Simulation summary

PbCr3O7 (P21/m) by PBE+U => atomic volume 12 Å3/atom
orthorhombic Ti<sub>3</sub>Al<sub>5</sub> (No. 47), -2% uniaxial strain along [100] by SevenNet-l3i5 (machine-learned potential) => atomic volume 16 Å3/atom
hexagonal ordered Mo<sub>0.5</sub>W<sub>0.5</sub>Se<sub>2</sub> (No. 187) by PBE+D3(BJ) => atomic volume 20 Å3/atom
monoclinic Si (No. 12), +1.2% uniaxial strain along [100] by Tersoff (force field) => atomic volume 21 Å3/atom [measured: unstrained Si (Fd-3m): volume = 20.02 Å³/atom (diffraction)]
cubic Sn<sub>5</sub>C<sub>3</sub> (No. 215) by PET-MAD-S 1.6 (machine-learned potential) => atomic volume 20 Å3/atom
hexagonal Ti<sub>2</sub>AlN (No. 194), -1.6% biaxial strain in the (0001) plane by PBE => atomic volume 13 Å3/atom
rhombohedral LaSb<sub>2</sub>FeO<sub>6</sub> (No. 146), at 2.5 GPa by PBEsol => atomic volume 14 Å3/atom
tetragonal Na<sub>2</sub>La<sub>2</sub>Zr<sub>3</sub>O<sub>10</sub> (No. 139) by PBEsol => atomic volume 14 Å3/atom
monoclinic Ga<sub>2</sub>O<sub>3</sub> (No. 9) by PBE => atomic volume 14 Å3/atom [measured: Ga2O3 (C2/m): volume = 10.44 Å³/atom (273 K, diffraction)]
rhombohedral Li<sub>2</sub>ZrWO<sub>6</sub> (No. 146), -0.5% biaxial strain in the (0001) plane by MACE-MPA-0 (machine-learned potential) => atomic volume 11 Å3/atom
tetragonal MnFeNi<sub>6</sub> (No. 123), at 5 GPa by SevenNet-0 (machine-learned potential) => atomic volume 11 Å3/atom
tetragonal Pb<sub>2</sub>BiNbO<sub>6</sub> (No. 123) by PBEsol => atomic volume 15 Å3/atom
rhombohedral GeSb<sub>2</sub>S<sub>4</sub> (No. 166), +0.5% biaxial strain in the (0001) plane by LDA (remark: doubtful: it relaxed to a cell whose proportions differ from the given one's by over 8%) => atomic volume 21 Å3/atom
tetragonal BaCaTi<sub>2</sub>O<sub>6</sub> (No. 99), +1.5% biaxial strain in the (001) plane by rigid-ion Morse (force field) (remark: doubtful) => atomic volume 12 Å3/atom
monoclinic Co<sub>2</sub>PtNiSi<sub>4</sub> (No. 6) by PET-OMat-S (machine-learned potential) => atomic volume 13 Å3/atom
monoclinic Ta<sub>3</sub>VC<sub>4</sub> (No. 11), +2% biaxial strain in the (001) plane by PET-OMAD-S (machine-learned potential) => atomic volume 11 Å3/atom